Calculated properties

compound & symmetry & case & theory & result \\
\hline
Sr$_{23}$CePoTe$_{7}$O$_{48}$ & P$\bar{1}$ & - & r²SCANh & heat of formation -2.5 eV per atom \\
TiGeO$_{4}$ & I4$_{1}$md & - & HSE06 & magnetization M 0.0 μB/atom \\
CsTaWO$_{6}$ & P4$_{1}$22 & pair: Ta W & a learned potential, in random cells that it relaxed and DFT didn't & MLFF-predicted energy of ordering for MLFF-relaxed structures not relaxed in DFT -1 meV/atom \\
Mo$_{3}$Ga$_{2}$C & P4$_{1}$32 & - & r2SCAN & heat of formation -0.1 eV per atom \\
Li2PrAlO4 & I-42m & - & PBEsol & PBEsol band gap excluding f states (at the Hubbard-I valence) 4.6 eV \\
Fe$_{35}$Ga$_{2}$Al$_{7}$Si$_{26}$ & R$\bar{3}$ & - & r2SCAN & heat of formation -0.3 eV per atom \\
Y2Ir2O7 & Fd-3m & - & r2SCAN & magnetization M 0.2 μB/atom \\
Na$_{5}$TlCo$_{2}$Hf$_{2}$V$_{6}$O$_{24}$ & C2/c & face: (1 1 0) & r²SCAN+U & OER overpotential 0.93 V; Gibbs free energy change for converting adsorbed OH to adsorbed O 2.16 eV; free energy of adsorption ΔG$_{ads}$ of OH 1.56 eV \\
Cs$_{3}$Y$_{2}$I$_{9}$ & C2/c & - & PBEsol ΔSCF, scaled to measurement & lowest Ce³⁺ 4f–5d absorption energy 3.18 eV; 5d-to-4f radiative transition energy of trivalent cerium 2.61 eV \\
Pd$_{5}$Pb$_{3}$ & P2/c & neutral palladium vacancy, Pd-rich limit & r2SCAN & defect formation energy 0.3 eV \\
Ag$_{7}$Cr$_{4}$O$_{16}$ & R$\bar{3}$m & - & r2SCAN & ρ$_{calc}$ 5.70 g/cm3; energy above the convex hull of competing phases 17 meV/atom; E$_{coh}$ 4.12 eV per atom; density of states at the Fermi level 0.27 per eV per atom \\
Co$_{2}$Pt$_{2}$N & I4/mmm & - & r2SCAN & shear modulus 85 GPa; E-modulus 228 GPa \\
TiNi$_{2}$Pt & Cmcm & - & r2SCAN & shear modulus 110 GPa; E-modulus 283 GPa \\
Ba24Ir(BO3)8P7 & P3m1 & - & r2SCAN & magnetization M 0.0 μB/atom \\
AlGeTe & R-3m & - & vdW-DF3-opt2 & volume per atom 28 Å³ per atom \\
ZnNb$_{4}$S$_{8}$(0001) slab & P6$_{3}$/mmc & sites: 1 & RPA, on RPBE's structures & RPA adsorption energy of H -0.58 eV \\